Benchmark for Yb3AuIn3Ge2 (P-62m)

Lattice constant a: calculated: DFT (r2SCAN) 7.343 Å | lab: 7.315 Å (single crystal, single-crystal X-ray diffraction)
Band gap: calculated: hybrid DFT (HSE06) 0.00 eV; DFT (r2SCAN) 0.00 eV; DFT-PBEsol 0.00 eV | lab: 0 eV (metallic, no gap)
Lattice constant c: calculated: DFT (r2SCAN) 4.395 Å | lab: 4.421 Å (293 K, diffraction)